DFT results

hexagonal GdBiO3 (gadolinium bismuth oxide) (P63/mmc) by HSE06 -> calculated lowest direct bandgap 3.11 eV; vs experiment: GdBiO3 (fluorite-type cubic, Fm-3m): band gap 2.25 eV (powder, UV-Vis diffuse reflectance)
orthorhombic Ra2Sn intermetallic (Pnma) by HSE06 -> calculated lowest direct bandgap 0.24 eV
monoclinic V2Se9 (vanadium selenide) (C2/c) by HSE06 -> calculated lowest direct bandgap 1.74 eV
orthorhombic Li2GeIrO6 (Pnn2) by HSE06 -> calculated lowest direct bandgap 1.96 eV, theoretical density 6.35 g/cc, energy relative to competing phases 102 meV/atom
orthorhombic perovskite scandium orthoaluminate by HSE06 -> calculated lowest direct bandgap 6.74 eV
monoclinic NaMo(PO4)F (C2/c) by r2SCAN -> calculated lowest direct bandgap 2.48 eV
senarmontite (antimony sesquioxide) by r2SCAN -> calculated lowest direct bandgap 3.86 eV; vs experiment: Sb2O3 (orthorhombic, Pccn): optical gap 3.3 eV
orthorhombic Cu2BeO4 (copper beryllium oxide) (Pnma) by HSE06 -> calculated lowest direct bandgap 2.01 eV
rhombohedral Th2ScP2ON (R3m) by HSE06 -> calculated lowest direct bandgap 1.81 eV
orthorhombic FeGeF7 (Pnna) by r2SCAN+U+rVV10 -> calculated lowest direct bandgap 3.65 eV
monoclinic Mg3Si4(BF4)6F16 (C2) by HSE06 -> calculated lowest direct bandgap 10.35 eV
orthorhombic Ge2SeS (Pnma) by HSE06 -> calculated lowest direct bandgap 0.41 eV, calculated E_g^SOC 0.38 eV; vs experiment: Ge2SeS (alloy, Pnma): smallest direct gap 1.38 eV (polarised absorption and photoreflectance), band gap 1.28 eV (optical absorption)